Simulation summary

compound & symmetry & case & method & remark & total magnetic moment per atom [μ_B/atom] & measured \\
\hline
MnP-type CrAs & - & -1.6% biaxial strain parallel to (100) & PBE & - & 1.2 & CrAs (zincblende, F-43m): saturation moment per atom = 1.5 μB (film, 300 K, epitaxial on GaAs(001), field in plane, SQUID magnetometry) \\
Ag2CoAl & P3m1 & at 2.5 GPa & BLYP & - & 0.3 & - \\
CrNaSe$_2$ & R$\bar{3}$m, No. 166 & +3% biaxial strain parallel to (0001) & HSE06 & - & 0.8 & unstrained CrNaSe2 (R-3m): saturation moment per atom = 0.75 μB (single crystal, in a saturating field, 2 K, SQUID magnetometry) \\
BaSrRu2O6 & Imm2 & -1.5% uniaxial strain along [010] & PBEsol & - & 0.3 & - \\
V$_2$In$_2$O$_3$S$_3$ & C2, No. 5 & +1.6% biaxial strain parallel to (001) & PBE & - & 0.4 & - \\
AlNiCo & F$\bar{4}$3m, No. 216 & - & r2SCAN & - & 0.7 & - \\
Sr6Y2V4O15 & C2 & - & PBE+U & - & 0.0 & - \\
TaTiN$_2$O & Fmmm, No. 69 & - & PBEsol & - & 0.2 & - \\
Sr2Fe2OS2F2 & I4/mmm & spins ferromagnetic & LAK & - & 0.9 & - \\
Sn$_2$VS$_6$ & P$\bar{3}$m1, No. 164 & -1% biaxial strain parallel to (0001) & LDA & - & 0.1 & - \\
TiVS4 & P-3m1 & - & LDA (VWN) & - & 0.0 & - \\
C2/c clinoferrosilite (FeSiO$_3$) & - & ferromagnetic & HSE06 & - & 0.8 & - \\
CrBr$_3$ & - & sheet, biaxial in-plane strain ε = +0.5% & WC & - & 0.8 & - \\
Mn$_2$ScLiO$_4$ & P4/mmm, No. 123 & - & PBE & not the ground state & 0.8 & - \\
Au$_2$Mn & I4/mmm, No. 139 & +3% biaxial strain parallel to (001) & revPBE & - & 1.3 & unstrained Au2Mn (tetragonal, I4/mmm): saturation moment per atom = 1.16 μB (in a saturating field, field-induced ferromagnetic state, extrapolated to infinite field and 0 K, magnetization) \\
CrCoCl$_6$ & - & sheet, cell parameters taken from TiCrCl$_6$ & PBEsol & - & 0.4 & - \\
NiCoB & Fmmm, No. 69 & 16 GPa & LDA & - & 0.2 & - \\
Sr2RuNbO6 & I4/m & -0.75% biaxial strain in the (001) plane & PBEsol & - & 0.1 & - \\
VTi$_2$HfO$_8$ & Pmmm, No. 47 & -3% uniaxial strain parallel to [001] & PBEsol & - & 0.1 & - \\
Al$_2$CrN$_3$ & Pmmn, No. 59 & cell parameters taken from TiAl$_2$N$_3$ & r2SCAN & - & 0.5 & - \\
MnCdSe$_2$ & Pm, No. 6 & +1% biaxial strain parallel to (100) & mBJ & - & 0.0 & - \\
CoAgCaF$_6$ & P$\bar{3}$1c, No. 163 & - & PBE+U & - & 0.4 & - \\
Mn$_2$SeTe & C222, No. 21 & +2% uniaxial strain parallel to [001] & r2SCAN & - & 0.0 & - \\
Cr$_2$CuAgO$_4$ & C2/m, No. 12 & applied [100]–[010] shear of +6.75% & PBE+rVV10L+U & - & 0.8 & - \\
CoAg2Cu & P2/m & +1.6% biaxial strain in the (010) plane & r2SCAN & doubtful: the cells may be in different spin or electronic states, so their differences needn't come from the stated change & 0.5 & - \\
La2NiO4 & Fmmm & +4.5% shear strain between [110] and [001] & r2SCAN & - & 0.0 & - \\
FePd2Ni3 & P4mm & on the lattice of FeCo2Ni3 & PBEsol & - & 0.8 & - \\
CdMnTe$_2$ & P$\bar{3}$m1, No. 164 & - & RPBE & - & 1.2 & - \\
NiPd$_3$FeMn$_3$ & Imm2, No. 44 & -3% uniaxial strain parallel to [100] & AM05 & not the ground state & 2.0 & - \\
perovskite ScGdO$_3$ & - & +1.6% uniaxial strain parallel to [010] & PBEsol & - & 1.4 & - \\
NiCo$_8$Fe$_2$Mn & Cmm2, No. 35 & -3.6% biaxial strain parallel to (001) & PBE & - & 1.7 & - \\
CoOs$_4$Ti$_6$Hf$_3$ & P6$_3$/mmc, No. 194 & - & PBE & - & 0.0 & - \\